Na5NiSO2 (P4/mmm), N_i^{0}, 36-site supercell / r2SCAN+rVV10 / total spin moment m_s of the cell: 6.603 μ_B / maximum atom-resolved spin moment: 1.335 μ_B
Ba2LaNbO6 (C2/m) / HSE03 / calculated max. energy gap near E_F: 4.346 eV / calculated highest occupied to lowest unoccupied eigenvalue gap: 4.346 eV
GeO2, (001) film, about 9 Å thick, with Se for the outermost O / optB88-vdW / conduction band minimum below the vacuum level: 5.33 eV
InGa2AlSb4 (R3m), (11-20) surface, 8.8 Å film / DFT (PBEsol) / surface energy σ: 0.50 J m-2
hexagonal Mn3Sn (P63/mmc) / r2SCAN meta-GGA / DOS near E_F (about ±0.4 eV): 0.745 states/eV per atom / DOS spin polarization near E_F: -49.18 % / maximum atom-resolved spin moment: 3.757 μ_B; vs measured: ordered moment = 3 μB (hexagonal, AB-stacked breathing kagome, for Mn, neutron diffraction)
wurtzite InP (P63mc), (10-10) surface, 7.3 Å film / HSE06@PBE / ionisation energy: 5.61 eV; vs measured: InP (phase not stated): ionisation energy = 5.69 eV (photothreshold)
Ag2CuSn (Pmn21) / optB88-vdW / calculated band gap E_g: 0.00 eV
SrHf3O6 (R3m) / DFT (PBEsol) / calculated band gap E_g: 0.00 eV
ordered PbS0.25Se0.75 (R-3m), Bi_Se (site 1 of 2), substitution level 1/12 / DFT (PBEsol) / lattice parameter a: 4.283 Å / unit-cell parameter c: 42.13 Å / average distance from the dopant site to its 6 nearest neighbors: 3.109 Å / volume change per atom: 0.632 %
Sc3Ga2B4Al3N12 (P3) / r2SCAN meta-GGA / crystal density: 3.991 g/cm³ / average nearest-neighbour interatomic distance: 1.727 Å / lattice parameter a: 5.234 Å / unit-cell parameter c: 9.935 Å / mean Ga–neighbor distance (4 nearest neighbors): 2.015 Å / mean B–neighbor distance (4 nearest neighbors): 1.680 Å
In2GaTe2Se (P3m1) / revPBE / DOS near E_F (about ±0.2 eV): 0.380 states/eV per atom
(001) β-silver(I) telluride surface, 15.2 Å slab / r2SCAN meta-GGA / conduction band minimum below the vacuum level: 4.13 eV
(001) scheelite hafnium germanate surface, 7.8 Å slab / HSE06@PBE / conduction band minimum below the vacuum level: 3.30 eV
Co6Ni2SiGe3 (Pm) / r2SCAN meta-GGA / DOS near E_F (about ±0.4 eV): 0.589 states/eV per atom / DOS spin polarization near E_F: -31.20 % / maximum atom-resolved spin moment: 1.263 μ_B / mixing enthalpy with respect to Pm Co3NiGe2 and Pm Co3NiSi2: 8.567 meV atom⁻¹
KLiTe (P4/nmm), Va_Te^{0}, 24-atom simulation cell, +1.5% equibiaxial strain parallel to (001) / DFT (PBEsol) / mean outward displacement of first-shell atoms from the defect site: -0.033 Å / maximum change in position of a host atom: 0.057 Å
ordered SnPtS3.5Se0.5 (Cm), two-dimensional (2D) nanosheet, layer number N = 1 / HSE06@PBE / calculated direct band gap: 2.719 eV